Computed values

Ti₅W [No. 123] by PBEsol => E_f 0.07 eV atom⁻¹
Mn₂CoGa [No. 216], ε_biax = +0.8% in the (111) plane by r2SCAN => atomic volume 12.9 A^3/atom
HfNb₂VN₄ [No. 156] by HSE06 => atomic volume 10.2 A^3/atom
Ag₂CdSiSSe₃ [No. 8] by r²SCANh => atomic volume 24.7 A^3/atom
Nb₃Ru₄Cu [No. 139] by PBEsol => K0 252 GPa
ScCdNi₄ [No. 216], -2% axial strain in the [001] direction by PBEsol+DMFT => largest local d moment surviving at long times in the paramagnet 0.108 Bohr magnetons, maximum instantaneous local moment of a d shell 0.991 Bohr magnetons, quasiparticle mass enhancement factor m*/mb 1.556
CsLiZnTe₂ [No. 119] by PET-OMat-S (machine-learned potential) => elastic tensor component C44 10.00 GPa, isotropic Poisson ratio (VRH) 0.239, longitudinal wave speed cL in a polycrystal 2.635 km s⁻¹, transverse sound velocity vt of the polycrystalline aggregate 1.544 km s⁻¹, ΘD (elastic) 159.6 K
cupric sulfide [No. 186], ε_biax = -1.2% in the (0001) plane by PET-OMat-S (machine-learned potential) => atomic volume 17.4 A^3/atom; vs experiment: unstrained CuS (P63/mmc): volume = 16.97 Å³/atom (diffraction)
ScNi4Zn [F-43m] by SCAN => D(E) averaged from about 0.2 eV below to about 0.2 eV above EF 0.576 states/eV per atom
ordered Hg₀.₅Zn₀.₅Se [No. 115], external pressure of 6 GPa by PBEsol (remark: without LO-TO splitting) => top zone-centre optical mode 245 cm^-1
HfTi₂In [No. 47] by PBEsol => isotropic Poisson ratio (VRH) 0.317, longitudinal wave speed cL in a polycrystal 4.419 km s⁻¹, transverse sound velocity vt of the polycrystalline aggregate 2.287 km s⁻¹, ΘD (elastic) 287.0 K
BaAgAl₂Si [No. 44] by SCAN+rVV10 (remark: doubtful: it includes the strain energy of another functional's geometry) => E_f -0.33 eV atom⁻¹
InGaB₂N₄ [No. 121], ε_biax = +0.8% in the (110) plane by HSE06 => calculated bandgap energy 3.14 eV
H₂InCl₅ [No. 1] by r²SCAN+D3(BJ) => calculated smallest direct gap 3.973 eV
HfNbSn [I4mm] by r2SCAN => D(E) averaged from about 0.2 eV below to about 0.2 eV above EF 0.932 states/eV per atom, average vF 2.499 10⁵ m/s, direction-averaged Drude plasma frequency 3.098 eV, free-carrier plasma energy in the ab plane 2.842 eV, c-axis Drude plasma frequency 3.556 eV, (ρλ)_avg over directions 14.16 10⁻¹⁶ Ω m²
Ba₂HfMnO₆ [No. 225] by PBEsol+U (remark: not the ground state; doubtful) => me* 0.56 m_0
Ga2AlPBi2 [Imm2] by PBEsol => ΘD (elastic) 225.1 K
Ca₄TeO₃ [No. 221] by SOGGA => transverse sound velocity vt of the polycrystalline aggregate 3.607 km s⁻¹, ΘD (elastic) 443.9 K
L21 MnFe₂Si by HSE06 (remark: doubtful; without LO-TO splitting) => top zone-centre optical mode 519 cm^-1
AuSn₂ [No. 58] by BEEF-vdW (remark: doubtful: it relaxed to a cell whose proportions differ from the given one's by over 8%) => atomic volume 27.2 A^3/atom; vs experiment: AuSn2 (Pbca): volume = 23.88 Å³/atom (diffraction)
NaAgS [P-6m2] by HSE06 => calculated smallest direct gap 0.887 eV
SnPt₃Te₈ [No. 12] by HSE06+D3(BJ) => calculated bandgap energy 0.00 eV
Zr₂RuZn [No. 123], same cell size and shape as Ti₂RuZn by HSE06 => D(E) averaged from about 0.2 eV below to about 0.2 eV above EF 0.276 states/eV per atom, average vF 4.844 10⁵ m/s
B1 indium(III) nitride, -1.5% axial strain in the [110] direction by GFN1-xTB (tight binding) => lowest Γ-point phonon frequency excluding acoustic modes (imaginary reported as negative) 251.5 cm^-1